DFT results

1. Pd5AgP (space group P4/mmm): r2SCAN E_f -0.33 eV atom⁻¹
2. PdTe2 (space group P-3m1): Ziman's formula (on r2SCAN's electron-phonon coupling, with PBEsol's spin-orbit correction) d ln ρe-ph/dT at T = 300 K (r2SCAN, SOC-corrected where applicable) 0.345 % per K
3. Sn2In2Sr (space group P-3m1): r2SCAN+rVV10, from the optical spectrum intraband plasma frequency 2.53 eV
4. GaZn7Ca2 (space group P-4m2): r2SCAN net magnetic moment μ 0.00 Bohr magnetons per atom
5. Ba5Nb2O11 (space group C2/c), (001) surface plane: r2SCAN+rVV10 E_surf 0.79 J/m2
6. LiMnTiO4 (space group C2/c): r2SCAN lowest zone-centre optical mode frequency 13 cm-1
7. W2BiAgO8 (space group C2/m): HSE06 calculated direct band gap 4.08 eV, calculated Eg (with SOC) 3.46 eV, ρ 8.19 g/cm3, energy relative to competing phases -8 meV per atom
8. LiY2Si2 (space group P4/mbm): r2SCAN E_f -0.71 eV atom⁻¹
9. Ga2InY2 (space group P4/mbm), (210) surface plane: r2SCAN E_surf 1.22 J/m2
10. ZnBaOTe (space group P6_3mc): PBEsol, with HSE06's band energies acoustic-phonon resistivity share ρac/ρ for electrons (nearest 5%) 5 %, electron transport relaxation time τe 23 fs, electron mobility μe along the most favorable axis, from full electron–phonon matrix elements 220 cm² V⁻¹ s⁻¹, n-type Seebeck coefficient magnitude predicted by that model for 10¹⁸ carriers/cm³ 280 uV/K, m*_DOS (electrons, HSE06 bands) 0.25 mₑ, relative contribution of acoustic modes to the resistivity of holes, to the nearest 5% 5 %
11. Nb14Ba4O23 (space group Cmmm): r2SCAN current spin polarization P (majority minus minority) 0.00 %, minimum plasma frequency over all directions 1.05 eV, maximum directional plasma frequency ωp,max 2.94 eV, resistivity–MFP product 41.8 10⁻¹⁶ Ω m², resistivity–mean free path product along the most favorable axis 19.9 10⁻¹⁶ Ω m², resistivity × electron MFP, worst axis 94.9 10⁻¹⁶ Ω m²
12. IrLa5S4 (space group I4/mmm): r2SCAN mean atomic volume 25.9 A^3/atom
13. AlTh2H4 (space group I4/mcm): r2SCAN modulus of rigidity 69 GPa, Young's modulus E 168 GPa
14. HfSiS (space group P4/nmm): r2SCAN mean atomic volume 16.6 A^3/atom; vs experiment: volume = 16.52 Å³/atom (diffraction)
15. stibioclaudetite (SbAsO3) (space group P2_1/c): r2SCAN+rVV10 E_f -1.39 eV atom⁻¹
16. TiCu4Te4 (space group P-43m): r2SCAN net magnetic moment μ 0.00 Bohr magnetons per atom
17. In3Co2Zr3 (space group P-62m), (11-20) surface plane: r2SCAN E_surf 1.56 J/m2
18. RbAlSi3O8 (space group P-1): r2SCAN vertical energy gap from the conduction band edge to the next band up 2.57 eV, minimum splitting between the top two valence bands near the VBM 0.08 eV, mh* along the lightest direction 3.44 mₑ, energy separation between the VBM and the opposite-spin valence band edge 0.00 eV, splitting between the top two valence bands at the VBM 0.15 eV
19. V2SrO5 (space group Pmmn), temperature: 300, grain: 50, mass of: O, mass: 160.0: Boltzmann equation in r2SCAN+U, with O's mass set to 160 (remark: without scattering by spins) average lattice thermal conductivity at 300 K (BTE, r2SCAN+U) with the atomic mass of one element changed 3.63 W/mK, largest principal value of the r2SCAN+U BTE lattice thermal conductivity tensor at 300 K after mass substitution on one element 5.25 W/mK, r2SCAN+U BTE phonon thermal conductivity κph in the direction of poorest heat conduction at 300 K, with one element's atomic mass changed 2.19 W/mK, lattice thermal conductivity anisotropy ratio κ_max/κ_min at 300 K (BTE, r2SCAN+U, one element's mass changed) 2.39, r2SCAN+U BTE mean phonon thermal conductivity κph at 300 K with no isotope disorder and the mass of one element substituted 3.64 W/mK, r²SCAN+U phonon BTE thermal conductivity in the a direction at 300 K with a modified mass for one atomic species 5.25 W/mK
20. Sm5Pt2Te2 (space group Cmcm), temperature: 300: r2SCAN (remark: without scattering by electrons; metallic, and in good metals electrons carry most of the heat; the lattice part leaves out scattering by electrons, so may be too high) r2SCAN-BTE phonon thermal conductivity at 300 K, maximised over all directions 1.44 W/mK, isotopically pure average lattice thermal conductivity at 300 K (r2SCAN, BTE) 1.07 W/mK, lattice thermal conductivity along the a axis at 300 K from the Boltzmann transport equation with r2SCAN 1.44 W/mK, κL along b at 300 K (r2SCAN, phonon BTE) 0.99 W/mK, c-axis κ_lat at 300 K from first-principles Boltzmann transport (r²SCAN) 0.74 W/mK
21. TiCdLi2O4 (space group Pmn2_1), (120) surface plane: r2SCAN E_surf 0.68 J/m2
22. BeCd4Se5 (space group I-4), (210) surface plane: r2SCAN+rVV10 ionization potential 6.00 eV
23. Sn2Cu2Th (space group P4/nmm): r2SCAN width of the energy window where the principal components of Re ε differ in sign 0.00 eV, chroma C* 2, CIELAB L* 79, a* value -1, colour coordinate b* 2, lowest plasma energy Ep over electric-field directions 1.71 eV
24. In2ZnSeS3 (space group P2/m): r2SCAN mean atomic volume 24.4 A^3/atom
25. Nb3NaO8 (space group Ibam): r2SCAN net magnetic moment μ 0.00 Bohr magnetons per atom
26. Mn2SnS4 (space group Pnma): r2SCAN modulus of rigidity 25 GPa, Young's modulus E 66 GPa
27. Zn11Mn3 (space group Cmmm): r2SCAN E_f -0.09 eV atom⁻¹
28. Bi4Al2S9 (space group P-3c1), (0001) surface: r2SCAN+rVV10 ionization potential 4.74 eV
29. ScLa3O6 (space group R-3), (21-34) surface plane: r2SCAN E_surf 0.95 J/m2
30. In2SrO4 (space group Pnma): r2SCANh (remark: without LO-TO splitting) highest Γ-point phonon frequency 618 cm-1
31. pyrochlore La2Ti2O7 (space group Fd-3m): HSE06 calculated direct band gap 4.47 eV, calculated Eg (with SOC) 4.45 eV, ρ 5.75 g/cm3, energy relative to competing phases 60 meV per atom; vs experiment: La2Ti2O7 (P21): optical gap = 4.0 eV, density = 5.6 g/cm³
32. PtNi4Mg (space group F-43m), (110) surface plane: r2SCAN work function Φ 4.32 eV